Computed values

Cu3 N1 [Pm-3m], under biaxial strain of +1.5% in the (001) plane; HSE; computed direct band gap: 1.742 eV; strain energy: 4.980 meV/atom; average in-plane stress (tensile positive): 3.695 GPa [lab value: Cu3 N1 (Pm-3m): smallest direct gap 2.15 eV (film, deposited in pure N2 at 5.0 Pa, Tauc plot)]
Be1 S4 Te1 Zn4 [R3m]; HSEsol; computed direct band gap: 1.211 eV
In1 P1 S4 [I-4]; vdW-DF-cx; computed direct band gap: 2.460 eV [lab value: band gap 3.44 eV]
SnGeSeTe [R3m], at 0.5 GPa; r²SCAN; computed direct band gap: 0.528 eV
Ba2 Ca1 H6 [Fm-3m]; HSE; computed direct band gap: 3.301 eV; hole effective mass m_h* harmonically averaged over directions: 2.247 m₀; isotropic shear modulus μ (Hill approximation): 15.63 GPa; Young's modulus (Voigt–Reuss–Hill average): 38.96 GPa; C11: 60.70 GPa; C12: 8.00 GPa
triclinic La2W2O9; HSE; computed direct band gap: 4.481 eV
ordered Ca2NCl0.5I0.5 [P-6m2], -2% [11-20] uniaxial strain; GGA-PBEsol; computed direct band gap: 2.339 eV
Ag1 Se2 Y1 [C2/m]; WC (remark: doubtful: the result may owe much to the strain of another method's geometry); computed direct band gap: 1.644 eV